SrCo2Al9 (Cmc2_1) was studied in r²SCAN, where its volume per atom equals 17 A^3/atom.

Within r²SCAN, HgCdIn2 (P4/mmm) is found to have a volume per atom of 25 A^3/atom.

RbLuF4 (Cmcm) was studied in r²SCAN, where its volume per atom equals 20 A^3/atom.

Within r²SCAN, CaBiSiS4 (P4/nnc) is found to have a volume per atom of 29 A^3/atom.

Within r²SCAN, Li3Ag2Zn4 (P-3m1) is found to have a volume per atom of 15 A^3/atom.

Mo2Ge3 (P-4c2) was studied in r²SCAN, where its volume per atom equals 17 A^3/atom.

AuSbS2 (C2/c) was studied in r²SCAN, where its volume per atom equals 27 A^3/atom.

Within r²SCAN, LaHfSi4C2N5 (Cmc2_1) is found to have a volume per atom of 12 A^3/atom.

CaTe (P6_3/mmc) was studied in r²SCAN, where its volume per atom equals 40 A^3/atom. In experiments on CaTe (Fm-3m), the volume is 31.93 Å³/atom (diffraction).

Within r²SCAN, TaMo2 (I4/mmm) is found to have a volume per atom of 16 A^3/atom.

Within r²SCAN+rVV10, Ba4Al4Ge3Si (P-6m2) is found to have a volume per atom of 28 A^3/atom.

KCoPt2O6 (P-31m) was studied in r²SCAN+U, where its volume per atom equals 15 A^3/atom.

Within r²SCAN+U, Cs12Cu5V6O24 (P-1) is found to have a volume per atom of 22 A^3/atom.

Within r²SCAN+rVV10, AsPO4 (R3) is found to have a volume per atom of 14 A^3/atom. Measurements on AsPO4 (Pnma) find a volume of 12.71 Å³/atom (diffraction).

Nb3C (Pmmn) was studied in r²SCAN, where its volume per atom equals 15 A^3/atom.

Within rev-vdW-DF2, Ag5TlSe (P4/nmm) is found to have a volume per atom of 21 A^3/atom.

Within r²SCAN+rVV10, Ba2Ge4Te3Se7 (R32) is found to have a volume per atom of 31 A^3/atom.

Sr2LaCu2Si2S (R-3m) was studied in r²SCAN, where its volume per atom equals 23 A^3/atom.

Within r²SCAN, RbNaMgCl4 (Pnma) is found to have a volume per atom of 32 A^3/atom.

Cs2RbSbTe3 (Pnma) (spin-restricted) was studied in r²SCAN+rVV10, where its volume per atom equals 50 A^3/atom.

Li6ZnO4 (P4_2/nmc) was studied in r²SCAN, where its volume per atom equals 9 A^3/atom.

Within HSE06+D3, AgSn2P3 (Cmc2_1) is found to have a volume per atom of 24 A^3/atom.

Within r²SCAN, MgAu2O4 (I4_1) is found to have a volume per atom of 12 A^3/atom.

Y3Zr9Pt9Au3Sb16 (P1) was studied in r²SCAN, where its volume per atom equals 22 A^3/atom.